Computed values

## CeNiGa (space group P-62m)
r2SCAN results
cell volume per atom: 17.9 Å3/atom

## Zn2PF (space group I-42d)
r2SCAN results
cell volume per atom: 17.4 Å3/atom

## Tl2Mo2O7 (space group P-1)
r2SCAN+rVV10 results
cell volume per atom: 16.3 Å3/atom

## NbHSe2 (space group P63/mmc)
optB86b-vdW results
cell volume per atom: 17.0 Å3/atom

## Tl2TeSe2 (space group Imm2)
r2SCAN+rVV10 results
cell volume per atom: 29.8 Å3/atom

## Pr3CBr5 (space group P-1)
r2SCAN+rVV10 results
cell volume per atom: 30.9 Å3/atom

## NaGaPb2 (space group C2221)
r2SCAN+rVV10 results
cell volume per atom: 29.3 Å3/atom

## B19 TiPd (space group Pmma)
r2SCAN results
cell volume per atom: 15.5 Å3/atom
experiment: TiPd (Pm-3m): volume 16.08 Å³/atom (diffraction)

## C3SeBr (space group C2/c)
PBE+D3 results
cell volume per atom: 18.0 Å3/atom

## LiGeS (space group P-3m1)
HSE06 results
cell volume per atom: 20.2 Å3/atom

## Na2PtH6 (space group Fm-3m)
r2SCAN+rVV10 results
cell volume per atom: 10.4 Å3/atom

## SrPdN (space group P42/mmc)
r2SCAN+rVV10 results
cell volume per atom: 18.5 Å3/atom